{"formula": "wurtzite CdS", "sg": "P63mc, hexagonal", "experiment": "C33 = 93.8 GPa (hexagonal, single crystal, constant electric field), C44 = 14.89 GPa (hexagonal (6mm), single crystal), C66 = 16.05 GPa (hexagonal, single crystal)", "xc": "HSE06+D3", "elastic constant C33 [GPa]": 99.7, "elastic constant C44 [GPa]": 14.6, "elastic constant C66 [GPa]": 16.1}
{"formula": "HfB2O5", "sg": "P21/c", "xc": "SCAN", "elastic constant C33 [GPa]": 473, "elastic constant C44 [GPa]": 164, "elastic constant C66 [GPa]": 141}
{"formula": "hcp Y", "sg": "P63/mmc", "experiment": "volume = 33.01 Å³/atom (diffraction)", "xc": "DFT (r2SCAN)", "volume [Å³/atom]": 34}
{"formula": "Sr2YTaO6", "sg": "P21/c, monoclinic", "xc": "DFT (PBEsol)", "lattice constant a [Å]": 5.771, "lattice constant b [Å]": 5.862, "lattice constant c [Å]": 10.011, "cell angle β [degrees]": 124.99}